How well do first-principles methods describe HP-Bi2O3?

### Bulk modulus
| source | value | notes |
|---|---|---|
| r²SCAN | 42 GPa | calculated |
| r2SCAN+rVV10 | 52 GPa | calculated |
| measured | 32.8 GPa | equation of state from high-pressure diffraction |